Calculated properties

* Cd2SeTe (space group P3m1), (11-20) surface, 4.4 Å film: HSE06@PBE IP 6.23 eV
* BaGa2As2 (space group P21/c), (010) surface, 9.9 Å film: GGA-PBEsol average nearest-neighbor distance 2.574 Å, slab thickness between the outermost nuclei 8.031 Å, shortest interatomic distance 2.321 Å
* Pb2SSe(11-20) slab (space group P3m1), film 10.1 angstroms in thickness: r2SCAN meta-GGA EA 2.76 eV
* Pd2Si (space group P-62m), Ge substituting for Si (site 1 of 2), 11.1% Ge: GGA-PBEsol unit cell dimension a 6.479 Å, unit-cell edge length c 3.456 Å, average nearest-neighbor distance at the 9-coordinate dopant site 2.614 Å, lattice volume change on a per-atom basis 0.677 %
* SbVSe4 (space group P-6m2), titanium substituting for vanadium, (0001) biaxial strain ε_∥ = +2% (ordered-cell indexing), 1 of 4 sublattice sites: GGA-PBE (remark: doubtful) net magnetic moment of the simulation cell (spin only) 3.442 Bohr magnetons
* Ge2SSe (space group P21/m), sheet, 2 layers: HSE06@PBE calculated energy gap 1.58 eV; vs experiment: bulk Ge2SSe (alloy, Pnma): band gap 1.28 eV (optical absorption)
* Al3In2GaTe3Se3, 2D form: r2SCAN meta-GGA average nearest-neighbor distance 2.524 Å, distance between the outermost atomic planes 5.352 Å, unit cell dimension a 6.913 Å, unit cell dimension b 6.935 Å, average bond length from In to its 4 closest atoms 2.754 Å, average bond length from Al to its 4 closest atoms 2.564 Å
* 2H-SnS2 (space group P-3m1), 2D form, 5L: DFT-LDA IP 6.74 eV; vs experiment: SnS2 (P-3m1): ionisation energy 6.44 eV (single crystal, 300 K, slight surface contamination, possible band bending, XPS)
* Si3GeSn2 (space group Imm2): MACE-MPA-0 (machine-learned potential) volume 25.4 Å³/atom
* Nb2C (space group P-3m1), V substituting for Nb, 1 in 18: MACE-MPA-0 (machine-learned potential) substitution energy E_sub 0.26 eV
* GeSc2SeTe3(010) slab (space group Imm2), film 14.5 angstroms in thickness: r2SCAN meta-GGA calculated minimum direct energy gap 0.580 eV
* MgSnN2 (space group P3m1): PET-OMAD-S (machine-learned potential) lowest optical phonon frequency at Γ (imaginary shown as negative) 128.5 cm^-1
* Ga3Al2As2Sb3 (space group Cm), neutral Al vacancy (next to 3 As and 1 Sb), 30-atom cell, from the pure elements: PBE+D3(BJ) (remark: doubtful: it includes the strain energy of another functional's geometry) defect formation energy 3.10 eV
* ZrTaC2 (space group R-3m): GGA-PBE unit cell dimension a 3.236 Å, unit-cell edge length c 15.95 Å
* Nb2W2SSe7 (space group Pm), antimony substituting for selenium (site 7 of 7), 7.14% Sb substitution: r2SCAN+D3(BJ) unit cell dimension a 5.751 Å, unit cell dimension b 3.323 Å, unit-cell edge length c 13.23 Å, average nearest-neighbor distance at the 3-coordinate dopant site 2.903 Å, lattice volume change on a per-atom basis 0.604 %
* double perovskite LiLa2TaO6(010) slab, film 11.5 angstroms in thickness: GGA-PBE IP 5.57 eV